{"formula": "RhO2", "sg": "P42/mnm", "xc": "DFT-LDA", "remark": "doubtful: it includes the strain energy of another functional's geometry", "E_f [eV per atom]": -1.16, "experiment": "formation enthalpy = -0.8462 eV/atom (powder, 298.15 K, solid-state EMF cell)"}
{"formula": "Na4GeO3", "sg": "Cc, monoclinic", "xc": "r²SCAN", "remark": "doubtful: it includes the strain energy of another functional's geometry", "E_f [eV per atom]": -1.62}
{"formula": "ordered YGa0.5Al0.5N2", "sg": "Cm, monoclinic", "xc": "GGA-PBE", "remark": "doubtful: it includes the strain energy of another functional's geometry", "E_f [eV per atom]": -0.99}
{"formula": "ordered Ba1.5Sr0.5ScNbO6", "sg": "P4mm, tetragonal", "xc": "GGA-PBE", "E_f [eV per atom]": -3.07}
{"formula": "Zr4CN3", "sg": "Pm-3m, cubic", "xc": "r²SCAN", "E_f [eV per atom]": -1.76}
{"formula": "InGaPSb", "sg": "Cm", "xc": "vdW-DF", "remark": "doubtful: it includes the strain energy of another functional's geometry", "E_f [eV per atom]": -0.10}
{"formula": "CuScSe2", "sg": "I-42d", "xc": "PET-OMat-S (machine-learned potential)", "E_f [eV per atom]": -0.97}
{"formula": "Al4SbAs3", "sg": "P-43m", "xc": "GGA-PBE", "E_f [eV per atom]": -0.38}
{"formula": "orthorhombic InS", "sg": "Pnnm", "xc": "r²SCAN", "E_f [eV per atom]": -0.72, "experiment": "formation enthalpy = -140 kJ/mol (298 K, thermochemical tables)"}
{"formula": "HfRuB", "sg": "P-62m", "xc": "PW91", "remark": "doubtful: it includes the strain energy of another functional's geometry", "E_f [eV per atom]": -0.71}
{"formula": "InGaSeTe", "sg": "R3m", "xc": "PBE+D3", "remark": "doubtful: it includes the strain energy of another functional's geometry", "E_f [eV per atom]": -0.39}
{"formula": "ordered PbMo0.5W0.5O4", "sg": "I-4, tetragonal", "xc": "SCAN", "E_f [eV per atom]": -2.05}